{"formula": "BrCN", "sg": "Pmmn", "case": "+0.8% biaxial strain in the (010) plane", "xc": "rVV10", "volume [Å3/atom]": 21.5}
{"formula": "Se2TeZn3", "sg": "I-4m2", "case": "+3% uniaxial strain along [100]", "xc": "PBEsol", "volume [Å3/atom]": 24.5}
{"formula": "vanadium digermanide", "sg": "P6_222", "xc": "MS-PBEl", "volume [Å3/atom]": 14.4}
{"formula": "Xe", "sg": "P63/mmc", "xc": "r²SCAN+rVV10", "volume [Å3/atom]": 57.3}
{"formula": "selenium", "sg": "R-3m", "case": "at 4 GPa", "xc": "rev-vdW-DF2", "volume [Å3/atom]": 22.9, "experiment": "Se (P21/c) at ambient pressure: volume = 30.28 Å³/atom (diffraction)"}
{"formula": "ScTiHf2Pd12", "sg": "I4/mmm", "case": "-0.5% uniaxial strain along [100]", "xc": "r2SCAN", "volume [Å3/atom]": 15.5}
{"formula": "AuBa5Zn4", "sg": "P4/mmm", "case": "-1.5% uniaxial strain along [100]", "xc": "PBEsol", "volume [Å3/atom]": 31.1}
{"formula": "molybdenum diarsenide", "sg": "Cmc2_1", "case": "at 3 GPa", "xc": "PET-OMat-S (machine-learned potential)", "volume [Å3/atom]": 16.9, "experiment": "MoAs2 (C2) at ambient pressure: volume = 16.77 Å³/atom (diffraction)"}
{"formula": "As2Cs3K3", "sg": "R-3m", "xc": "PBEsol", "volume [Å3/atom]": 49.2}
{"formula": "Br2Li4O", "sg": "I4/mmm", "case": "-1% biaxial strain in the (110) plane", "xc": "r2SCAN", "volume [Å3/atom]": 14.7}
{"formula": "BiNb2Ni", "sg": "P2_1/m", "case": "-0.5% biaxial strain in the (010) plane", "xc": "r²SCAN+SOC", "volume [Å3/atom]": 18.2}
{"formula": "Bi2F2OSr2Ti2", "sg": "I4/mmm", "xc": "r2SCAN", "volume [Å3/atom]": 20.3}